First-principles data

| Crystal | Space group | Case | experiment | Functional | Remark | Result |
|---|---|---|---|---|---|---|
| orthorhombic lithium orthotitanate | Cmcm | under uniaxial strain of +0.5% in the [001] direction | - | PBE+U | doubtful: the k-points may have missed a band edge, or a crossing of bands | electron effective mass 2.22 electron masses |
| Heusler Ni2MnSn | Fm-3m | -2.25% biaxial strain in the (111) plane | unstrained Ni2MnSn (Fm-3m): saturation moment per atom 1.012 μB (saturation magnetisation) | revTPSS | - | magnetic moment 1.01 μB per atom |
| hexagonal bismuth tellurium chloride | P63mc | ε_biax = +1.6% in the (0001) plane | BiTeCl (P63mc): band gap 0.77 eV (an absorption edge that doping may raise slightly, at 5 K, by infrared transmission, on thin flakes) | GW (G0W0@LDA) | - | calculated band gap 1.56 eV |
| SnSTe | - | sheet | - | DFT (PBEsol) | - | density of states within about 0.2 eV of the Fermi level 0.618 states/eV per atom |
| tetragonal ScZn2Ge2 | I4/mmm | - | - | r2SCAN meta-GGA | - | formation energy -0.22 eV per atom |
| monoclinic TaVSe5 | Pm | - | - | DFT (PBE) | - | density 4.300 g/cm³; mean distance to the nearest neighbour 2.314 Å; lattice constant a 7.358 Å; lattice constant b 3.919 Å; lattice constant c 9.057 Å; β of the conventional cell 112.1 ° |
| hexagonal trilithium phosphide | - | - | - | revPBE+D3(BJ) | without LO-TO splitting | highest zone-center phonon 571 cm⁻¹ |
| PbCdSeTe | R3m | -1.5% biaxial strain in the (0001) plane | - | DFT (PBE) | - | lattice constant a 4.288 Å; lattice constant c 21.60 Å; density 7.624 g/cm³; mean distance to the nearest neighbour 2.983 Å; shortest distance from Se to its first shell of neighbours 2.879 Å; longest distance from Se to its first shell of neighbours 3.120 Å |
| orthorhombic rubidium hydroxide | Cmcm | +2% biaxial strain parallel to (001), zero out-of-plane strain | - | PW91 | - | calculated smallest direct gap 2.881 eV |
| monoclinic CaCu2ZrS4 | Pc | - | - | HSE06 hybrid DFT | - | calculated band gap 1.71 eV |
| hexagonal Fe2Mo | P63/mmc | - | a = 4.745, c = 7.734 Å (powder) | DFT (PBEsol) | doubtful | lattice constant a 4.612 Å; lattice constant c 7.634 Å; density 9.807 g/cm³; mean distance to the nearest neighbour 2.413 Å |
| tetragonal Ca2AuAlO4 | P4/mmm | - | - | DFT (PBE) | - | calculated band gap 0.00 eV |
| CrO3 | Ama2 | - | - | optB88-vdW | doubtful | electron effective mass 6.17 electron masses |
| orthorhombic Si3Ge2Sn | Imm2 | +2.4% biaxial strain parallel to (001), zero out-of-plane strain | - | DFT (PBEsol) | - | energy relative to the unstrained cell 13.02 meV/atom; mean in-plane stress, positive in tension 3.669 GPa |
| orthorhombic Y2ScAlN4 | Pmm2 | - | - | PET-OMat-S (machine-learned potential) | - | volume 14.6 Å³ per atom |
| rhombohedral TiVO3 | R-3 | - | - | DFT (PBEsol) | - | magnetic moment 0.00 μB per atom |
| cubic Ba2AgSb | Fm-3m | [110], [001] shear strain component = +3.38% | - | r2SCAN meta-GGA | - | lowest optical phonon at the zone centre (negative if imaginary) 49.08 cm⁻¹ |
| orthorhombic HfTiSi4 | Amm2 | - | - | PW91 | - | density of states within about 0.2 eV of the Fermi level 0.223 states/eV per atom |
| monoclinic Cd3HgZnSe5 | Cm | - | - | DFT (PBEsol) | - | mean distance from the Se site to its 4 nearest neighbours 2.600 Å |
| tetragonal CaCu2O2 | I41/amd | - | - | GLLB-SC | - | calculated band gap 3.13 eV |
| hexagonal Sc2GaAlO6 | P-6m2 | ε_biax = -1% in the (0001) plane | - | HSE06 hybrid DFT | - | calculated smallest direct gap 5.403 eV |
| rhombohedral Li2TaNbO6 | R-3 | [11-20], [1-100] shear strain component = +3.38% | - | DFT (PBEsol) | - | calculated smallest direct gap 2.823 eV |
| monoclinic Ta2WC3 | C2/m | ε_biax = +1% in the (001) plane | - | PET-OMAD-S (machine-learned potential) | - | energy relative to the unstrained cell 3.237 meV/atom; mean in-plane stress, positive in tension 4.829 GPa |
| monoclinic Ag4PdNiSn2 | Pm | ε_biax = +3% in the (001) plane | - | LAK | - | volume 19.1 Å³ per atom |